Crystal	Symmetry	Method	Remark	Result	experiment
Al5Ba4ITe11	No. 82	HSEsol	-	calculated bandgap 2.51 eV	-
Ca2WPN5	Ima2	r2SCAN	-	average volume per atom 11.9 Å³ per atom	-
AlCrF6Tl2	No. 139	r2SCAN+U	-	formation energy per atom -2.64 eV per atom	-
InLaPd2	No. 194	r2SCAN	-	density 8.76 g/cm3; decomposition energy ΔEd (compound minus competing phases) -9 meV/atom; E_coh 4.48 eV per atom; total density of states (TDOS) at EF 0.49 per eV per atom	-
CaGaGeH	No. 156	r2SCANh	-	calculated bandgap 1.12 eV	-
AuPdZn2	No. 139	PBE	-	net spin moment 0.00 μ_B/atom	-
spinel MnCr2S4	Fd-3m	r2SCAN	-	average volume per atom 18.4 Å³ per atom	volume = 18.45 Å³/atom (diffraction)
AgFeCl3	C2221	HSE06	-	calculated minimum direct energy gap 3.53 eV	-
FeLi2O3	No. 12	r2SCAN+U	-	max. atomic moment 3.28 Bohr magnetons; magnetic polarization J 0.00 T; lowest energy among non-FM spin configurations, referenced to FM -57 meV per magnetic atom	-
Ca2Pt2Ge	C2/c	r2SCAN	-	calculated bandgap 0.00 eV	-
RbInS2	I-42d	r2SCAN+rVV10	-	density 3.73 g/cm3; decomposition energy ΔEd (compound minus competing phases) 49 meV/atom; E_coh 3.54 eV per atom	-
A15 V3As	Pm-3n	r2SCAN	-	formation energy per atom -0.53 eV per atom	-
B2Co3Nb	No. 166	PBE	-	density 8.24 g/cm3; decomposition energy ΔEd (compound minus competing phases) -45 meV/atom; E_coh 6.24 eV per atom; total density of states (TDOS) at EF 0.37 per eV per atom	-
perovskite CaH3Rb	-	r2SCAN+rVV10	-	formation energy per atom -0.52 eV per atom	-
MnNaS6V2	No. 12	r2SCAN	-	calculated bandgap 0.30 eV	-
HfNiSi2	P4/nmm	r2SCAN	-	net spin moment 0.00 μ_B/atom	-
CuFeSSe	No. 21	r2SCAN	-	calculated minimum direct energy gap 0.78 eV	-
F7Mn2	No. 4	r2SCAN+U	the magnetic order is undecided	net spin moment 0.78 μ_B/atom	-
Ge4SnTe5	No. 1	r2SCAN+rVV10	-	density 6.15 g/cm3; E_coh 3.30 eV per atom	-
Co2Ga2Ir	No. 123	LDA	-	density 12.58 g/cm3; total density of states (TDOS) at EF 0.82 per eV per atom	-
Cs4GeSi3	Cc	HSE06	-	calculated minimum direct energy gap 2.04 eV	-
Cl4Pb	No. 92	PBE	-	average volume per atom 40.3 Å³ per atom	Cl4Pb (C2/c): volume = 30.40 Å³/atom (150 K, diffraction)
Cu2O2Tl	No. 87	the learned potential PET-MAD, at its own relaxed structure and not DFT's	-	mean atomic volume of the MLFF-optimized structure 16.62 Å³ per atom; formation energy from a machine learning potential at its own optimized geometries -0.531 eV per atom; ML-potential decomposition energy (negative if stable, all structures relaxed with the same potential) 108 meV/atom	Cu2O2Tl (Imma): volume = 14.99 Å³/atom (diffraction)
Br12Cs3In3Na2	No. 115	r2SCAN	-	average volume per atom 34.4 Å³ per atom	-
BIrK	No. 194	r2SCAN	-	shear modulus 31 GPa; Young's modulus 82 GPa	-
Br5K2La	No. 62	HSE06	-	calculated minimum direct energy gap 5.31 eV	-
Cm2RuSi3	No. 69	r2SCAN	-	average volume per atom 19.9 Å³ per atom	-
F12Pd4Rb3	No. 123	r2SCAN	-	average volume per atom 15.9 Å³ per atom	-
CuFeO(AsO4)	C2/c	r2SCAN+rVV10	-	decomposition energy ΔEd (compound minus competing phases) 38 meV/atom	-
Rb3Mo2Cl9	R3m	r2SCAN+U+rVV10	-	calculated bandgap 3.54 eV	-
LiMn2O4	Fd-3m	PBE	-	net spin moment 1.00 μ_B/atom	-
Hg2O4W	No. 15	r2SCAN	-	net spin moment 0.00 μ_B/atom	-